Simulation summary

According to PBEsol, CaAg4P2 [R-3m] has a spectral reflectance at 589 nm of 50.34 %, a n at 589 nm of 3.651, an extinction coefficient at 589 nm of 2.788, a n at 193 nm of 1.395 and an extinction coefficient at 193 nm of 1.714. According to PBEsol, FeNi [Pm-3m] has a magnetization M of 1.7 μB/atom. Measurements on Fe0.5Ni0.5 (alloy, Fm-3m) find a saturation moment per atom of 1.56 μB (single crystal, 300 K, disordered, volume magnetization). According to r2SCAN, ZrNiGa [P6_3/mmc] has a heat of formation of -0.6 eV/atom. At the HISS level, NpAsS [P4/nmm] (+0.5% biaxial strain in the (001) plane) (remark: doubtful: the k-mesh, or the interpolation on it, may be too coarse) shows a magnetization M of 1.2 μB/atom. According to MACE-MPA-0 (machine-learned potential), ScMn2In4 [I4/mmm] has a lowest q = 0 optical phonon frequency ν_opt (minus sign if imaginary) of 50.91 1/cm. According to MS1, IrCoAl2 [P4/mmm] (+3% biaxial strain in the (001) plane) has a mean atomic volume of 13 Å^3/atom. At the MACE-MPA-0 (machine-learned potential) level, Ti2Fe2Rh2AlGa [P-4m2] (remark: without LO-TO splitting) shows a maximum zone-center phonon frequency (no LO-TO splitting) of 330 1/cm. At the r2SCAN-L level, Bi2S2ICl [P3m1] shows a harmonic mean of the directional hole effective masses of 1.829 m_e. According to vdW-DF-cx, a 2D sheet of ordered SnS0.5Se1.5 (remark: doubtful) has an electron affinity of 5.5 eV. According to HSE06+D3, C6H3F3 [C2/c] (at 2 GPa) has a longest H bond length in the first coordination shell of 1.078 Å and a volumetric strain of -12.27 %. At the HSE06 level, NaAg2AlF6 [Fm-3m] (at 1.5 GPa) shows a conduction-band effective mass of 0.51 m_e. According to PET-OMat-S (machine-learned potential), Ti3W3CN5 [P3m1] has a mean atomic volume of 10 Å^3/atom. According to HSE06, NaCu2AsSe4 [P-42m] (remark: doubtful: it includes the strain energy of another functional's geometry) has a heat of formation of -0.2 eV/atom. According to GLLB-SC, K2NiF4-type Rb2ZnF4 has a computed band-gap energy of 8.2 eV. At the DD-RSH-CAM level, chalcopyrite AgAlSe2 [I-42d] (+1% biaxial strain in the (001) plane) shows a computed direct band gap of 2.657 eV. When unstrained AgAlSe2 (I-42d) is measured, the band gap is 2.55 eV. At the r2SCAN level, RbSnBi [P6_3mc] shows a cell parameter a of 4.568 Å, a cell parameter along the c axis of 13.67 Å, a mass per unit volume of 5.555 g/cm3 and a mean nearest-neighbour distance of 3.255 Å. According to HSE06, Y3Mn2In3 [P-62m] (remark: doubtful) has a heat of formation of -0.3 eV/atom. At the MACE-MPA-0 (machine-learned potential) level, Ag4Sn [C2/m] (remark: doubtful) shows a heat of formation of 0.0 eV/atom. According to HISS, PbOsF6 [R-3] (remark: doubtful) has a computed band-gap energy of 3.1 eV. According to LDA, Rh4BiP3S4 [P1] (P1 order with 42% unlike pairs) (remark: doubtful: it includes the strain energy of another functional's geometry) has a heat of formation of -0.7 eV/atom. At the HSE06+D3 level, Lu2S3 [R-3m] (on the lattice of Sc2S3) shows a mean nearest-neighbour distance of 2.573 Å and an average nearest-neighbor distance at the 6-coordinate Lu site of 2.653 Å. At the r2SCAN level, KZnCoH6 [P312] shows a mean atomic volume of 11 Å^3/atom. At the PBEsol+D3 level, MgHgGe2P4 [I-4] (+2.4% uniaxial strain along [001]) shows a mean atomic volume of 22 Å^3/atom. At the HSE06 level, vacancy-ordered double perovskite Cs2TeBr6 [Fm-3m] (-0.75% uniaxial strain along [001]) shows a mass per unit volume of 4.119 g/cm3, a mean nearest-neighbour distance of 2.982 Å, a min. Br–1NN distance of 2.702 Å and a longest Br bond length in the first coordination shell of 2.704 Å. At the OFR2 level, MoSn2S4Se2 [C2/m] shows a DOS within ~0.2 eV of E_F of 0.289 states/eV per atom, a spin polarization near E_F of 44.83 % and a maximum site-projected spin moment of 1.437 μB. According to r2SCAN50, LiAuBr2 [R-3m] has a computed band-gap energy of 6.7 eV. At the LDA (VWN) level, Cu6CoNi [P-6m2] shows a magnetization M of 0.2 μB/atom. According to r2SCAN, Al6N4PAs [P3m1] has a θ_D from elastic constants of 633.6 K. According to r2SCAN, Pd2Si3 [P-4c2] has a computed band-gap energy of 0.0 eV. According to MEAM (force field), Cr [Im-3m] (+1% biaxial strain in the (001) plane, other dimensions held) has a total energy per atom referenced to zero strain of 3.315 meV/atom and an average in-plane stress (tensile positive) of 4.338 GPa. At the HSE06 level, MnPt2Co3 [C2/m] shows a magnetization M of 1.9 μB/atom. According to HSE06+D3, C2Cl4N3P [Cmcm] (+0.75% biaxial strain in the (010) plane) has a computed band-gap energy of 5.0 eV.